{"compound": "Ga2Al2SnO8", "space_group": "C2/m", "system": "+2% biaxial strain parallel to (100)", "method": "PET-OMat-S (machine-learned potential)", "atomic volume [Å3/atom]": 11.8}
{"compound": "ordered MgS0.5Se0.5", "space_group": "P3m1", "system": "+1% uniaxial strain parallel to [0001]", "method": "r2SCAN+D3(BJ)", "atomic volume [Å3/atom]": 24.2}
{"compound": "BaPbTiSnO6", "space_group": "P42/mmc", "method": "SevenNet-l3i5+D3(BJ) (machine-learned potential)", "atomic volume [Å3/atom]": 13.4}
{"compound": "Mn5NiO8", "space_group": "P1", "method": "PBE+U", "atomic volume [Å3/atom]": 11.4}
{"compound": "monoclinic ZrO2", "space_group": "P21/c", "experimental value": "volume = 11.70 Å³/atom (diffraction)", "method": "DFT-PBE", "atomic volume [Å3/atom]": 12.0}
{"compound": "GaAlNAs", "space_group": "Pmm2", "system": "-1% uniaxial strain parallel to [001]", "method": "PET-OMAD-S (machine-learned potential)", "atomic volume [Å3/atom]": 16.0}
{"compound": "ordered Sn0.25Si0.75O2", "space_group": "Imm2", "method": "SevenNet-0 (machine-learned potential)", "atomic volume [Å3/atom]": 9.1}
{"compound": "dolomite-type BaB2TiO6", "space_group": "R-3", "experimental value": "volume = 11.92 Å³/atom (diffraction)", "method": "DFT-r2SCAN", "atomic volume [Å3/atom]": 12.1}